First-principles data

Formula	Space group	Case	Functional	Volume per atom [Å³ per atom]	experiment
β-silicon nitride	-	(10-10) biaxial strain, ε = +2%	PBE	11.0	unstrained Si3N4 (P63/m): volume 10.39 Å³/atom (200 K, diffraction)
AgP2Ta	No. 166	at a pressure of 2.5 GPa	PBEsol	16.1	-
AsGa2Rh5	No. 55	(100) biaxial strain, ε = +1%	PBEsol	13.8	-
stannic oxide	No. 87	uniaxial strain ∥ [001]: -0.8%	vdW-DF-cx	15.7	unstrained SnO2 (P42/mnm): volume 11.92 Å³/atom (diffraction)
AlCo3	No. 187	at a pressure of 20 GPa	PET-OMat-S (machine-learned potential)	10.3	-
α-gallium(III) oxide	-	-	SevenNet-l3i5+D3(BJ) (machine-learned potential)	9.9	Ga2O3 (C2/m): volume 10.44 Å³/atom (273 K, diffraction)
ordered Zr0.5Ti0.5Nb2N3	No. 5	-	PET-OMat-S (machine-learned potential)	11.0	-
AgLiO6Ta2	No. 146	-	MACE-MPA-0 (machine-learned potential)	11.9	-